Computed values

KBaMg2GeBi in Pmma, temperature: 300 by Boltzmann equation in PET-MAD, on a structure that the potential relaxed and DFT didn't -> MLIP-BTE fraction of phonon thermal conductivity arising from intermode tunneling at room temperature 3.68 %, fractional four-phonon scattering rate Γ_4/Γ_tot of heat-carrying phonons at room temperature from the Boltzmann transport equation (BTE) using an ML interatomic potential 7.0 %, phonon mean free path at 50% cumulative lattice thermal conductivity at room temperature (BTE, machine-learning potential) 32.2 nm, κ_ph(300 K) along a from Boltzmann transport with a machine-learned force field 2.34 W m-1 K-1, κ_ph,b (300 K, MLIP + BTE) 2.10 W m-1 K-1, lattice thermal conductivity along the c axis at room temperature (BTE, MLIP) 1.15 W m-1 K-1
CdP2 (cadmium diphosphide) in I4122, temperature: 300 by Boltzmann equation in PET-MAD, on a structure that the potential relaxed and DFT didn't -> MLIP-BTE fraction of phonon thermal conductivity arising from intermode tunneling at room temperature 1.52 %, fractional four-phonon scattering rate Γ_4/Γ_tot of heat-carrying phonons at room temperature from the Boltzmann transport equation (BTE) using an ML interatomic potential 7.9 %, phonon mean free path at 50% cumulative lattice thermal conductivity at room temperature (BTE, machine-learning potential) 83.0 nm, κ_ph(300 K) along a from Boltzmann transport with a machine-learned force field 3.98 W m-1 K-1, κ_ph,b (300 K, MLIP + BTE) 3.98 W m-1 K-1, lattice thermal conductivity along the c axis at room temperature (BTE, MLIP) 6.53 W m-1 K-1; vs experiment: CdP2 (P43212): thermal conductivity 15 W/(m K) (single crystal, 300 K)